Calculated properties

Task: estimate the r²SCAN result for MAX-phase Ti$_{2}$AlN.
Answer: net magnetic moment μ 0.0 μB/atom

Q: What does r²SCAN give for manganese mononitride (MnN) [No. 115]?
A: The atomic volume is 10 Å³ per atom.

Q: What does r²SCAN+rVV10 give for ordered Ga$_{0.2}$Al$_{0.8}$As [No. 82]?
A: The modulus of elasticity in shear is 45 GPa and the Young modulus is 113 GPa.

Task: estimate the r²SCAN+rVV10 result for copper iridium telluride (Cu$_{4}$Ir$_{8}$Te$_{15}$) [No. 156].
Answer: incompressibility 62 GPa

Experiment gives ZrMn6Ge6 (P6/mmm) a volume of 14.27 Å³/atom (diffraction).
Q: What does r²SCAN give for zirconium manganese germanide (ZrMn$_{6}$Ge$_{6}$) [No. 191]?
A: The atomic volume is 14 Å³ per atom.

Q: What does r²SCAN give for the (201) surface of sodium tantalum nitride (Na$_{5}$Ta$_{12}$N$_{20}$) [No. 12]?
A: The specific surface energy is 1.1 J/m2.

Task: estimate the r²SCAN result for manganese nickel nitride antiperovskite.
Answer: net magnetic moment μ 0.0 μB/atom

Task: estimate the a learned potential, on a structure that the potential relaxed and DFT didn't result for copper sulfide (Cu$_{17}$S$_{8}$) [No. 2].
Answer: MLIP-relaxed volume (no DFT relaxation) 15.55 Å³ per atom, energy of formation ΔE$_{f}$ from a machine-learned interatomic potential at the geometry optimized with that potential rather than DFT -0.174 eV per atom and energy relative to competing phases from a machine-learning potential, on a geometry optimized with the potential but not with DFT 59 meV per atom

Task: estimate the r²SCAN+rVV10 result for calcium magnesium selenide (CaMg$_{4}$Se$_{5}$) [No. 87].
Answer: incompressibility 64 GPa

Q: What does r²SCAN give for the (101) surface of Li2MgSiSe4 [I-4]?
A: The specific surface energy is 0.5 J/m2.

Task: estimate the r²SCAN result for intermetallic Pd$_{8}$CuAg$_{5}$Hg$_{2}$ [No. 12].
Answer: D$_{calc}$ 12.00 g/cm3, E$_{compound}$ − E$_{competing}$ phases 44 meV per atom, atomisation energy per atom 3.34 eV per atom and density of states at the Fermi energy 0.45 per eV per atom

Task: estimate the r²SCAN result for scandium hafnium nitride (ScHf$_{3}$N$_{4}$) [No. 194].
Answer: formation energy from the elements -2.0 eV per atom

Q: What does HSE give for Cs$_{2}$MgBr$_{2}$Cl$_{2}$ [No. 139]?
A: The calculated E$_{gap}$ is 5.3 eV.

Experimentally, CdS (wurtzite, P63mc) has a bulk modulus of 62.7 GPa.
Task: estimate the GGA-PBEsol result for rock-salt CdS [Fm-3m].
Answer: incompressibility 84 GPa

Q: What does RPBE give for the (111) surface of calcium osmium boride (CaOs$_{2}$B$_{2}$) [No. 70] (remark: on (111), nearest to B and Os)?
A: The dissociative adsorption barrier of gas-phase N$_{2}$ (RPBE) is 0.46 eV, the RPBE energy barrier for N$_{2}$ dissociation from the molecularly adsorbed state is 1.66 eV, the N$_{2}$ dissociation TS energy (RPBE) is 0.46 eV and the RPBE dissociative adsorption energy of N$_{2}$ (adjacent fragments) is -1.19 eV.

Task: estimate the HSE result for gamma-calcium orthosilicate [No. 62].
Answer: calculated E$_{gap}$ 5.9 eV

Task: estimate the r²SCAN+rVV10 result for intermetallic Mn$_{3}$Pd$_{2}$ [No. 10].
Answer: incompressibility 132 GPa

Q: What does r²SCAN give for the (100) surface of Gd7Rh17 [P-43m]?
A: The specific surface energy is 1.8 J/m2.

Q: What does r²SCAN+rVV10 give for KSr5Cr8P8 [Amm2]?
A: The net magnetic moment μ is 0.0 μB/atom.

Task: estimate the r²SCAN+rVV10 result for arsenic dioxide (AsO$_{2}$) [No. 33].
Answer: self-trapping energy of the hole polaron 0.54 eV and position of the hole polaron level relative to the valence band edge 1.39 eV

Q: What does r²SCAN give for SrY$_{2}$Sc$_{2}$Si$_{2}$S [No. 129] (remark: the magnetic order is undecided)?
A: The net magnetic moment μ is 0.2 μB/atom.

Q: What does r²SCAN give for GeSbTe2I [R-3m]?
A: The net magnetic moment μ is 0.0 μB/atom.

Task: estimate the GGA-PBEsol result for LiZn$_{4}$AlSi$_{6}$S$_{6}$ [No. 36].
Answer: incompressibility 70 GPa

Task: estimate the HSE result for CaMgAsI [No. 156].
Answer: calculated min. direct gap 2.83 eV

Q: What does r²SCAN+U give for Ba$_{3}$Ni$_{2}$Cr(P$_{2}$O$_{7}$)$_{3}$ [No. 2] (remark: the magnetic order is undecided)?
A: The net magnetic moment μ is 0.1 μB/atom.

Q: What does r²SCAN give for the (110) surface of zirconium platinum germanide (ZrPtGe) [No. 216]?
A: The valence band maximum below the vacuum level is 4.0 eV.

Task: estimate the r²SCAN result for SnClF3 [I41/a].
Answer: atomic volume 23 Å³ per atom

Task: estimate the r²SCAN result for CsSc$_{4}$FeOsTe$_{2}$ [No. 123].
Answer: specific surface energy of the easiest face in its most favourable termination 0.24 J/m2 and work function Φ for the most stable facet and termination 0.99 eV

Q: What does r²SCAN give for Sc4Ni5Si [P4/m]?
A: The calculated E$_{gap}$ is 0.0 eV.

Q: What does HSE give for Mg5O4(OH)F [P-3m1]?
A: The calculated min. direct gap is 2.93 eV.

Q: What does r²SCAN give for strontium silver vanadium oxide (SrAgVO$_{4}$) [No. 14]?
A: The net magnetic moment μ is 0.0 μB/atom.

Task: estimate the r²SCAN+U result for Ca$_{2}$MgFe(CO$_{3}$)$_{4}$ [No. 2].
Answer: modulus of elasticity in shear 35 GPa and Young modulus 95 GPa